stannite Cu2ZnGeSe4 (on the HSE06 structure) was studied in DD-RSH-CAM with spin-orbit coupling, where its calculated smallest direct gap equals 1.13 eV. When Cu2ZnGeSe4 (I-4) is measured, the band gap is 1.38 eV (powder, diffuse reflectance).